{"formula": "Zn2InAl3Se8", "sg": "P-4, tetragonal", "xc": "r²SCAN+rVV10", "computed E_g [eV]": 2.40}
{"formula": "RbTaW2Se6", "sg": "P-62m, hexagonal", "xc": "HSE06", "computed E_g [eV]": 1.54}
{"formula": "K2Y4Sn2S11", "sg": "P4/ncc", "xc": "HSE06", "computed E_g [eV]": 2.38}
{"formula": "Zn8Ge6IrNbO24", "sg": "P-1, triclinic", "case": "start: r²SCAN", "xc": "GW (G₀W₀@r²SCAN)", "computed E_g [eV]": 2.21}
{"formula": "Pd4Pt4Sn", "sg": "I4/mmm", "xc": "r²SCAN", "computed E_g [eV]": 0.00}
{"formula": "Te3SO12", "sg": "P21, monoclinic", "xc": "HSE06", "computed E_g [eV]": 2.10}
{"formula": "As2S3", "sg": "P63cm, hexagonal", "xc": "G0W0 with spin-orbit coupling", "computed E_g [eV]": 2.68, "lab value": "As2S3 (phase not stated): band gap 2.6 eV"}
{"formula": "ZnGa2GeN4", "sg": "I-42m, tetragonal", "xc": "HSE06", "computed E_g [eV]": 3.00, "lab value": "ZnGa2GeN4 (alloy, P63mc): band gap 3.02 eV"}
{"formula": "CaMn2O4", "sg": "Fddd, orthorhombic", "xc": "r²SCANh", "computed E_g [eV]": 3.05}
{"formula": "Cs2CaH2Cl2", "sg": "I4/mmm, tetragonal", "xc": "HSE06", "computed E_g [eV]": 5.21}
{"formula": "ilmenite-type CuVO3", "sg": "R-3", "xc": "HSE06 with spin-orbit coupling", "computed E_g [eV]": 1.44}
{"formula": "Si5C5H2", "sg": "P3m1, trigonal", "xc": "HSE06", "computed E_g [eV]": 2.86}